DFT results

Ga4As3P (space group P-43m) | DFT (PBEsol) | bulk elastic modulus 72 GPa
RbZn2BO3Br2 (space group R32) | SevenNet-0 (machine-learned potential) | bulk elastic modulus 27 GPa
Ni2Pt3Co (space group C2/m, monoclinic) | SevenNet-l3i5 (machine-learned potential) | bulk elastic modulus 223 GPa
Pt (space group Fm-3m, cubic) | DFT (r2SCAN) | bulk elastic modulus 265 GPa; vs experiment: bulk modulus = 273 GPa (300 K, isothermal, Vinet equation-of-state fit to shock and static data)
Mg6AuPd (space group P4/mmm) | PET-OMat-S (machine-learned potential) | bulk elastic modulus 58 GPa
InP (space group P-6m2, hexagonal) | GFN1-xTB (tight binding) | bulk elastic modulus 87 GPa; vs experiment: InP (F-43m): bulk modulus = 72.9 GPa
infinite-layer CuCaO2 | WC | bulk elastic modulus 136 GPa; vs experiment: bulk modulus = 96 GPa
LiScO2 (space group P41212) | DFT (PBEsol) | bulk elastic modulus 70 GPa
GaInNAs (space group R3m, rhombohedral) | PET-MAD-S 1.6 (machine-learned potential) | bulk elastic modulus 89 GPa
ordered In0.25Ga0.75N (space group Pm-3m, cubic) | DFT (PBE) | bulk elastic modulus 186 GPa
TiO2 (space group P42/mnm, tetragonal), on the lattice of SnO2 | PET-OMat-S (machine-learned potential) | bulk elastic modulus 78 GPa; vs experiment: unstrained TiO2 (rutile, P42/mnm): bulk modulus = 213.6 GPa (single crystal, 298 K, isothermal, ultrasonic)
NbTi2N3 (space group P-3m1, trigonal) | SevenNet-0 (machine-learned potential) | bulk elastic modulus 263 GPa
CaPb3 (space group Pm-3m), on the lattice of LaPb3 | DFT-LDA | bulk elastic modulus 42 GPa
cubic HfO2 (space group Fm-3m) | DFT (r2SCAN) | bulk elastic modulus 278 GPa; vs experiment: HfO2 (PbCl2 type, Pnma): bulk modulus = 340 GPa
SnPdSe (space group P213, cubic) | MACE-MPA-0 (machine-learned potential) | bulk elastic modulus 70 GPa
ordered In0.2Ga0.4Al0.4N (space group R3m, rhombohedral) | MACE-MPA-0+D3(BJ) (machine-learned potential) | bulk elastic modulus 172 GPa